Simulation summary

cubic ZnMg3N (Pm-3m, cubic) | BLYP | formation energy -0.53 eV/atom
hexagonal Ti3B2Si (P6_3/mmc, hexagonal) | PET-OMAD-S (machine-learned potential) (remark: without LO-TO splitting) | top zone-centre optical mode 592 cm-1
cubic PbSn (Fm-3m, cubic), lattice parameters set to SnSb values | DFT (PBE) | electronic density of states near the Fermi level (within about 0.2 eV) 0.548 states/eV per atom | stiffness matrix element C11 130.2 GPa | stiffness matrix element C12 21.06 GPa | stiffness matrix element C44 -0.32 GPa
CaTa2O6 (P42/mnm) | MACE-MPA-0 (machine-learned potential) | stiffness matrix element C44 55.21 GPa | VRH Poisson's ratio 0.299 | longitudinal sound velocity vl (polycrystalline) 6.292 km/s | transverse acoustic velocity vT in polycrystalline form 3.371 km/s | Debye temperature from elastic wave velocities 477.2 K
rhombohedral SrBaO2 (R-3m, rhombohedral), biaxially strained by -3% in the (0001) plane | DFT (PBE) (remark: doubtful) | hole effective mass (harmonic mean over directions) 1.042 m_0
tetragonal VPtNaF6 (P4_2nm, tetragonal) | PBE+U | unit-cell edge length a 5.002 Å | lattice parameter c 10.09 Å
cubic AgLa (Pm-3m, cubic) | PET-OMat-S (machine-learned potential) | K0 48 GPa; vs lab value: bulk modulus = 48.9 GPa (270 K, from measured elastic constants)
PVTe4 (Cmmm), at 0.5 GPa | SevenNet-l3i5 (machine-learned potential) | volume 27.6 A^3/atom
orthorhombic GeSi2O6 (C222, orthorhombic), ε_[100] = +1.6%, uniaxial | DFT (PBE) | longest Si–X distance (X = first-shell neighbor) 1.628 Å | average transverse strain -0.559 %
Ta3VO10 (Pm), +1.6% biaxial strain in the (001) plane | DFT (PBE) | volume 14.0 A^3/atom
Si3Ge5 (Pm) | DFT (PBEsol) | average nearest-neighbor distance at the 4-coordinate Si site 2.407 Å
trigonal SrGe2 | DFT (PBE) | softest optical mode frequency at q = 0 (negative if unstable) 110.4 cm-1